{"formula": "W3Mn3B4", "sg": "Amm2", "case": "+3% uniaxial strain along [001]", "xc": "LAK", "magnetization M [μB per atom]": 0.74}
{"formula": "FeCl₂", "sg": "C2/m", "case": "on the lattice of MnCl2", "xc": "HSEsol", "magnetization M [μB per atom]": 0.00, "measured": "unstrained FeCl2 (R-3m): saturation moment per atom 1.467 μB (single crystal, in a saturating field, 4.2 K, saturation magnetisation above the metamagnetic transition)"}
{"formula": "EuMg₂Sb₂", "sg": "P3̄m1", "case": "at 6 GPa", "xc": "r2SCAN meta-GGA", "magnetization M [μB per atom]": 1.40, "measured": "EuMg2Sb2 (trigonal CaAl2Si2-type, P-3m1) at ambient pressure: saturation moment per atom 1.4 μB (single crystal, in a saturating field, 1.8 K, isothermal magnetization up to 5.5 T)"}
{"formula": "MnSnCl₆", "sg": "R3", "case": "+1% biaxial strain in the (0001) plane", "xc": "r2SCAN meta-GGA", "magnetization M [μB per atom]": 0.62}